First-principles data

At the DFT (LDA) level, aluminum monoxycarbide (space group P-4m2) shows a ΔE_f of -1.39 eV/atom.
According to CHGNet 0.3.0 (machine-learned potential), monoclinic Cu2SiS3 ((001) in-plane biaxial strain of +1.5%) has a V/N of 18.0 Å³ per atom.
At the hybrid DFT (HSE06) level, CaGe2O5 (space group P-1) (+2% biaxial strain in the (100) plane, other dimensions held) (remark: doubtful: two programs disagree under PBEsol) shows an E_strained − E_unstrained of 9.849 meV/atom.
According to rSCAN, Al4PSb3 (space group R3m) has a computed band gap E_g of 0.65 eV.
At the DFT (r2SCAN) level, ordered Mg0.5Zn0.5S0.75Se0.25 (space group Pm) (-1.6% uniaxial strain parallel to [010]) shows an ε(0) of 7.5.
According to PET-OMAD-S (machine-learned potential), rock-salt ZrC (space group Fm-3m) (remark: without LO-TO splitting) has a highest Γ-point phonon frequency of 399 cm-1. As measured, ZrC (Fm-3m) has a zone-centre TO phonon of 13 THz (zone-centre optical mode, TO and LO not distinguished).
At the SevenNet-l3i5 (machine-learned potential) level, Sr4PbTe4Se (space group Cm) shows a Voigt–Reuss–Hill shear modulus of 16.11 GPa, a VRH Young's modulus of 41.39 GPa, a maximum phonon frequency at Γ (simulation cell) of 117.3 cm-1, an E_mix (ref. Sr4PbSe5 and Sr4PbTe5, both I4/m) of 9.677 meV/atom, an isotropic Poisson ratio (VRH) of 0.285 and a longitudinal wave speed c_L in a polycrystal of 3.206 km/s.
At the hybrid DFT (HSE06) level, MgWSe4 (space group P2/c) shows a computed band gap E_g of 0.00 eV.
According to DFT-PBEsol, CaRh2GaGe (space group I4mm) has an in-plane ρλ product of 16.90 10⁻¹⁶ Ω m², a c-axis resistivity–mean free path product of 11.54 10⁻¹⁶ Ω m², an isotropic Poisson ratio (VRH) of 0.302, a longitudinal wave speed c_L in a polycrystal of 4.926 km/s, a transverse acoustic velocity v_T in polycrystalline form of 2.625 km/s and a Debye temperature Θ_D from the average sound velocity of 335.3 K.
At the PET-OMat-S (machine-learned potential) level, V6Mo3MnCr2 (space group Cmmm) (+2.4% uniaxial strain along [010]) (remark: without LO-TO splitting) shows a highest Γ-point phonon frequency of 316 cm-1.
At the MACE-MPA-0 (machine-learned potential) level, CdAc2O4 (space group I4/mmm) shows a lowest optical-branch frequency at the BZ center (negative for an imaginary mode) of -135.6 cm-1.
According to hybrid DFT (HSE06), YInF4 (space group C2/c) has a computed band gap E_g of 3.55 eV.
According to MACE-MPA-0 (machine-learned potential), Sc2AlN3 (space group P-3m1) ((0001) in-plane biaxial strain of -0.5%) has an E_strained − E_unstrained of 0.863 meV/atom and an average in-plane stress (tensile positive) of -2.658 GPa.
At the DFT-PBEsol level, bismuth oxyselenide (space group I4/mmm) (under an applied pressure of 7.5 GPa) shows a V/N of 17.0 Å³ per atom. In experiments on Bi2O2Se (I4/mmm) at ambient pressure, the volume is 18.49 Å³/atom (diffraction).
According to DFT (LDA), HgGa4As4Se (space group R3m) (remark: doubtful: it includes the strain energy of another functional's geometry) has a ΔE_f of -0.29 eV/atom.
At the DFT (r2SCAN) level, Au2GeSb (space group R-3m) shows an in-plane ρλ product of 7.753 10⁻¹⁶ Ω m² and a c-axis resistivity–mean free path product of 8.640 10⁻¹⁶ Ω m².
At the DFT (r2SCAN) level, dihafnium sulfide (space group P-3m1) shows an incompressibility of 142 GPa.
At the DFT (r2SCAN) level, Co2CuAl3 (space group Cmmm) (remark: without LO-TO splitting) shows a highest Γ-point phonon frequency of 366 cm-1.
According to AM05, TaMoSi (space group Ima2) (remark: doubtful: it includes the strain energy of another functional's geometry) has a ΔE_f of -0.52 eV/atom.
At the DFT-PBEsol level, Mg8In (space group I4/mmm) shows a ΔE_f of -0.04 eV/atom.
According to WC, MgSnO3 (space group Cmcm) (remark: doubtful: it includes the strain energy of another functional's geometry) has a ΔE_f of -2.02 eV/atom.
At the hybrid DFT (HSE06) level, Sr3ZnO4 (space group Cmmm) shows a computed band gap E_g of 3.46 eV.
According to hybrid DFT (HSE06), TiTaNbIr (space group F-43m) ((001) in-plane biaxial strain of -1.5%) has a computed band gap E_g of 0.00 eV.
According to DFT (r2SCAN), Zn3S2Te (space group I-4m2) (-1% uniaxial strain parallel to [001]) has a lattice constant a of 4.014 Å, a lattice constant c of 16.58 Å, a mass per unit volume of 4.822 g/cm3, an average nearest-neighbour interatomic distance of 2.404 Å, a shortest center-to-vertex distance in the Te coordination polyhedron of 2.587 Å and a largest Te–ligand distance in the first coordination shell of 2.587 Å.
At the DFT (LDA) level, BSi2P (space group I-42d) (+2.4% uniaxial strain parallel to [100]) shows a V/N of 15.1 Å³ per atom.
At the DFT (LDA) level, AlSn3C3N (space group Pm) shows a computed band gap E_g of 0.97 eV.
At the DFT (r2SCAN) level, RbAgMg2Sb2 (space group P4mm) (remark: doubtful: the cell and its end members may not have kept one structure) shows an E_mix (ref. RbMgSb and AgMgSb, both P4/nmm) of 38.86 meV/atom.
According to DFT (r2SCAN), ordered CdAl0.75Ga0.25AsO (space group P1) (constrained to the Mg4Al3GaAs4O4 lattice) has a lowest optical-branch frequency at the BZ center (negative for an imaginary mode) of 23.20 cm-1.
At the PET-OMAD-S (machine-learned potential) level, 4H-silicon carbide ((10-10) in-plane biaxial strain of -1.5%) shows an E_strained − E_unstrained of 7.972 meV/atom and an average in-plane stress (tensile positive) of -8.367 GPa.
At the DFT (r2SCAN) level, ferroelectric orthorhombic zirconia ([001], [010] shear strain component = +2.4%) shows an average nearest-neighbour interatomic distance of 2.068 Å, a shortest center-to-vertex distance in the Zr coordination polyhedron of 2.031 Å and a largest Zr–ligand distance in the first coordination shell of 2.287 Å.
According to PET-MAD-S 1.6 (machine-learned potential), PdCu3 (space group I4/mmm) has a ΔE_f of -0.10 eV/atom.
According to MS1, NiY2GeO6 (space group R-3) has a V/N of 11.0 Å³ per atom.